Simulation summary

Calculations on AuIn2 (Fm-3m) (-1% biaxial strain in the (001) plane) with DFT-PBEsol yield an atomic volume of 22.9 Å³ per atom. When unstrained AuIn2 (Fm-3m) is measured, the volume is 22.91 Å³/atom (diffraction). With DFT-PBEsol, we obtain for TiRuSrBaO<sub>6</sub> (P4/nmm) (remark: doubtful: it includes the strain energy of another functional's geometry) a total energy with respect to the F-43m-ordered phase of 12.71 meV/atom. With DFT-PBEsol, we obtain for γ-SnF2 (P41212) (-1% biaxial strain in the (001) plane) a perpendicular strain ε<sub>⊥</sub> along the (001) normal of 0.579 %. With DFT-PBE, we obtain for rutile HfO<sub>2</sub> (P4<sub>2</sub>/mnm) an atomic volume of 12.7 Å³ per atom. Experiment gives HfO2 (P21/c) a volume of 11.53 Å³/atom (diffraction). Calculations on ZnCd<sub>2</sub>F<sub>6</sub> (P-3m1) with LDA (VWN) (remark: doubtful) yield a hole effective mass (harmonic mean over directions) of 3.822 m_e. With HSE06@PBE, we obtain for an ultrathin sheet of SnS<sub>2</sub> a valence band maximum below the vacuum level of 7.31 eV. With DFT-PBE, we obtain for NiPr<sub>2</sub>Si<sub>2</sub> (C2/m) a lattice constant a of 11.15 Å, a unit-cell parameter b of 4.187 Å, a c-axis lattice parameter of 10.34 Å and a ∠(a, c) of the conventional cell of 118.1 °. Calculations on zincblende ZnS (F-43m) with r²SCAN+D3(BJ) (remark: without LO-TO splitting) yield a highest-frequency Γ mode without LO–TO splitting of 284 cm⁻¹. As measured, it has a highest zone-centre phonon of 278 cm⁻¹ (at 16 K, by Raman scattering). With GFN1-xTB (tight binding), we obtain for α-Sn an isotropic shear modulus μ (Hill approximation) of 17.07 GPa, a polycrystalline Young's modulus (Hill) of 46.70 GPa, an elastic stiffness c11 of 74.56 GPa, an elastic stiffness c12 of 50.91 GPa, an elastic stiffness c44 of 21.84 GPa and a polycrystalline Poisson's ratio ν (Hill average) of 0.368. In the lab, Sn (Fd-3m) shows a C11 of 70 GPa (inelastic neutron scattering data), a C12 of 29.3 GPa (gray tin) and a C44 of 36 GPa (gray tin (α), single crystal). In the lab, Sn (I41/amd) shows a Young's modulus of 50 GPa (293 K, annealed) and a Poisson's ratio of 0.36. In the lab, Sn (tetragonal, I41/amd) shows a shear modulus of 20.4 GPa (polycrystal). Calculations on LaSb<sub>5</sub>O<sub>12</sub> (R-3m) (+2.4% (0001) biaxial strain) with PW91 yield an atomic volume of 15.1 Å³ per atom. Measurements on unstrained LaSb5O12 (R-3m) find a volume of 13.96 Å³/atom (293 K, diffraction). Calculations on Ruddlesden-Popper ZrSr<sub>2</sub>O<sub>4</sub> (I4/mmm) (at 8 GPa) with DFT-PBE yield an atomic volume of 15.0 Å³ per atom. Calculations on HgGeSe<sub>2</sub> (Pmn2<sub>1</sub>) (-1.2% (001) biaxial strain) with DFT-PBE (remark: doubtful: it relaxed to a cell whose proportions differ from the given one's by over 8%) yield an electron band mass of 0.33 m_e. Calculations on PdZrSi<sub>2</sub> (Pmn2<sub>1</sub>) with DFT-PBE yield a calculated density of 6.628 g/cc, a mean NN distance of 2.586 Å, a lattice constant a of 4.021 Å, a unit-cell parameter b of 5.940 Å, a c-axis lattice parameter of 5.325 Å and an avg. NN distance at the Pd site (7 neighbors) of 2.590 Å. Calculations on cubic perovskite NbSrO<sub>3</sub> (Pm-3m) with DFT-PBE (remark: doubtful) yield a DOS near E<sub>F</sub> (about ±0.2 eV) of 0.253 states/eV per atom. With DFT-PBE, we obtain for CaNiOS (Pmmm) an enthalpy of formation of -1.21 eV/atom. Calculations on cassiterite (SnO<sub>2</sub>) (strained +3.6% in shear between [100] and [001]) with rigid-ion Morse (force field) (remark: without LO-TO splitting) yield a highest-frequency Γ mode without LO–TO splitting of 859 cm⁻¹. In the lab, unstrained SnO2 (rutile, P42/mnm) shows a highest zone-centre phonon of 782 cm⁻¹ (single crystal, B2g, Raman active). With optB86b-vdW, we obtain for ilmenite-type NaNbO3 (R-3) (+2% uniaxial strain along [11-20]) a calculated minimum direct energy gap of 3.946 eV. In experiments on unstrained NaNbO3 (Pbcm), the smallest direct gap is 4.45 eV (295 K, spectroscopic ellipsometry). With DFT-PBE, we obtain for CrCd<sub>2</sub>Ge<sub>2</sub> (Imm2) a net spin moment of 0.72 μB per atom. With PET-OMat-S (machine-learned potential), we obtain for KTaO2S (P4mm) a compression modulus of 66 GPa. With DFT-PBEsol, we obtain for CuAu-type GaInP<sub>2</sub> (remark: without LO-TO splitting) a highest-frequency Γ mode without LO–TO splitting of 337 cm⁻¹. In experiments on GaInP2 (alloy, F-43m), the highest zone-centre phonon is 372 cm⁻¹ (infrared transmission). Calculations on CaSrTi2O6 (Pmm2) (+2.25% uniaxial strain along [100]) with r²SCANh yield a calculated E<sub>g</sub> of 3.25 eV. Calculations on Pt2Ge3 (P-3m1) with WC yield a DOS near E<sub>F</sub> (about ±0.2 eV) of 0.485 states/eV per atom. Calculations on AgNa<sub>4</sub>F<sub>3</sub>Br<sub>2</sub> (Immm) (uniaxial strain ε = -2% along [010]) with DFT-PBEsol yield a lattice constant a of 3.604 Å, a unit-cell parameter b of 5.359 Å, a c-axis lattice parameter of 18.66 Å, a calculated density of 3.838 g/cc, a mean NN distance of 2.447 Å and a shortest Br–X distance (X in the first shell) of 2.717 Å. With DFT-PBEsol, we obtain for GaAl<sub>3</sub>O<sub>6</sub> (R3) (at 12 GPa) a calculated minimum direct energy gap of 5.348 eV. When GaAl3O6 (alloy, R-3c) is measured, the band gap is 7.88 eV (film, XPS energy-loss onset).